DFT results

* potassium barium bismuth antimonide (K2Ba2BiSb) (P-4m2, #115), (1,1) superlattice: r2SCAN+D4 (remark: doubtful) hole effective mass (harmonic mean over directions) 1.198 m0
* Sc2NbAlC (P4/mmm), on the lattice of Sc2ZrAlC: r2SCAN meta-GGA average nearest-neighbor distance ⟨dNN⟩ 2.429 Å, average of the 2 shortest interatomic distances from the Nb site 2.275 Å
* dicobalt silicide (Fm-3m, #225), +2% biaxial strain in (001), no Poisson relaxation: DFT (PBEsol) lowest Γ-point phonon frequency excluding acoustic modes (imaginary reported as negative) 224.0 cm-1
* bismuth orthoarsenate (I41/a, #88): r2SCANh volume 12.5 Å³ per atom [expt.: volume 12.58 Å³/atom (diffraction)]
* Cu2Ag (P-3m1): HSE06 hybrid DFT calculated Eg 0.00 eV
* indium aluminum antimonide (InAl5Sb6) (C222, #21): LAK (remark: doubtful: it includes the strain energy of another functional's geometry) formation energy per atom -0.25 eV/atom
* scandium indium nitride (Sc2InN3) (P2/m, #10): HSEsol calculated Eg 1.82 eV
* Ir2FeNi intermetallic (I-4m2, #119): r2SCAN meta-GGA magnetic moment 1.00 μ_B/atom
* Pb4Cd2S3Se3 (C2/m, #12): evGW0@r2SCAN calculated lowest direct band-gap energy E_dir 1.192 eV
* strontium calcium oxide (SrCa5O6) (C2/m, #12), (001) biaxial strain, ε = -0.5%: DFT (PBEsol) (remark: without LO-TO splitting) highest phonon wavenumber at q = 0 (without LO–TO splitting) 473 cm-1
* vanadium indium carbide (V2InC) (P63/mmc, #194): r2SCAN meta-GGA density ρ 7.177 g cm⁻³, average nearest-neighbor distance ⟨dNN⟩ 2.248 Å, unit cell dimension a 3.006 Å, lattice parameter c 13.53 Å, average of the 12 shortest interatomic distances from the In site 2.956 Å
* SrCaPt3Zn intermetallic (R3m, #160), at p = 5 GPa: r2SCAN meta-GGA volume strain εV -3.886 %
* aluminum cobalt silicide (Al3Co4Si4) (I-43m, #217): DFT (PBEsol) volume 13.9 Å³ per atom
* Ba3O2Se (P-3m1): DFT (PBEsol) lowest Γ-point phonon frequency excluding acoustic modes (imaginary reported as negative) 37.56 cm-1, orientationally averaged electronic relative permittivity εr,∞ 5.158, direction-averaged n(0) 2.271
* titanium hafnium carbide (TiHfC2) (R-3m, #166), at the lattice parameters of TiVC2: r2SCAN meta-GGA resistivity ρ at 300 K 7.1 μΩ cm
* barium scandium fluoride (BaScF5) (P4/mmm, #123): DFT (PBEsol) effective mass of electrons 3.03 m0